## low cristobalite (SiO₂)
HSE results
computed direct band gap: 7.248 eV
expt.: SiO2 (P42/mnm): optical gap 8.75 eV (single crystal, 290 K, optical absorption threshold)

## Ga₂AlB₃N₆ (010) (Cm, no. 8), 8.6 Å film
GGA-PBEsol results
remark: doubtful: the cells may differ in a second way, such as a distortion that only some of them made, so their differences needn't come from the stated change
computed direct band gap: 2.413 eV

## MoHfN₂O₂ (C2/m, no. 12)
LAK results
computed direct band gap: 1.373 eV

## α-GeTe
LDA results
computed direct band gap: 0.719 eV

## Zn₂MgSe₃ (112̄0) (P3m1, no. 156), 8.1 Å film
HSE results
computed direct band gap: 3.200 eV

## AlSb (110), 8.8 Å film
GGA-PBE results
computed direct band gap: 1.282 eV
expt.: bulk AlSb (F-43m): smallest direct gap 2.27 eV (300 K)

## CdMgS₂ (112̄0) (P3m1, no. 156), 6.0 Å film
LDA results
computed direct band gap: 2.510 eV

## CdCl₂ (R3̄m, no. 166), sheet, 1 layer
r²SCAN results
computed direct band gap: 4.591 eV
expt.: bulk CdCl2 (R-3m): band gap 6.4 eV (single crystal, near-normal-incidence reflectance)

## WMoS2Se2 (Cm)
PBE0@PBE results
computed direct band gap: 2.421 eV
expt.: WMoS2Se2 (alloy, P63/mmc): optical gap 1.74 eV (nanostructure, UV-Vis absorbance)

## zinc blende InN (110), 5.4 Å film
HSEsol results
computed direct band gap: 1.432 eV
expt.: bulk InN (zincblende, F-43m): band gap 0.61 eV (direct)

## Zn₂NCl (R3m, no. 160)
HSE results
computed direct band gap: 1.153 eV
expt.: Zn2NCl (Pna21): band gap 3.21 eV

## ZnMgO₂ (101̄0) (R3̄m, no. 166), 5.2 Å film
PBE+D3(BJ) results
computed direct band gap: 0.585 eV
expt.: ZnMgO2 (alloy, P63mc): band gap 4.5 eV (film)

## 3R-AlAgO₂ (112̄0), 7.3 Å film
GGA-PBEsol results
computed direct band gap: 1.305 eV

## zinc blende SiGe (110), 11.8 Å film, hydrogen-capped
GGA-PBEsol results
computed direct band gap: 0.878 eV

## TiHfS₄ (010) (Cmmm, no. 65), 8.4 Å film
HSE results
computed direct band gap: 1.343 eV

## t-Te
r²SCAN results
computed direct band gap: 0.367 eV
expt.: band gap 0.34 eV (298 K)